DFT results

With PBE, we obtain for ordered Ta0.25Nb0.75N (space group C2/m) a mean atomic volume of 10.8 A^3/atom.
In experiments on unstrained TiO (C2/m), the volume is 10.80 Å³/atom (diffraction). With LDA, we obtain for α-TiO (space group C2/m) ((001)-plane biaxial strain: +2%) a mean atomic volume of 10.4 A^3/atom.
As measured, Ni (Fm-3m) has a volume of 10.94 Å³/atom (293 K, diffraction). Calculations on Ni (space group Fm-3m) with PBE yield a mean atomic volume of 10.9 A^3/atom.
Experiment gives AlN (P63mc) a volume of 10.43 Å³/atom (diffraction). With LDA, we obtain for wurtzite AlN (space group P6_3mc) a mean atomic volume of 10.3 A^3/atom.
With PET-OMAD-S (machine-learned potential), we obtain for NaCuCl2 (space group R-3m) a mean atomic volume of 18.3 A^3/atom.
Calculations on Ge3As4 (space group I-43d) with PBEsol yield a mean atomic volume of 22.1 A^3/atom.
With rigid-ion Morse (force field), we obtain for SrAl2ZrO6 (space group I-42m) a mean atomic volume of 10.3 A^3/atom.
Calculations on AlB7N8 (space group Fmm2) with GFN1-xTB (tight binding) (remark: doubtful: it relaxed to a cell whose proportions differ from the given one's by over 8%) yield a mean atomic volume of 10.4 A^3/atom.
Experimentally, K2S (Fm-3m) has a volume of 33.65 Å³/atom (diffraction). Calculations on antifluorite K2S with r2SCAN yield a mean atomic volume of 33.8 A^3/atom.
Calculations on WRu (space group P4/mmm) with PBE yield a mean atomic volume of 15.0 A^3/atom.
With PET-MAD-S 1.6 (machine-learned potential), we obtain for Au3Bi (space group Pmmn) (remark: doubtful: it relaxed to a cell whose proportions differ from the given one's by over 8%) a mean atomic volume of 21.1 A^3/atom.
With PET-OMAD-S (machine-learned potential), we obtain for Na4AsBr (space group I4/mmm) ((001)-plane biaxial strain: -1%) a mean atomic volume of 27.7 A^3/atom.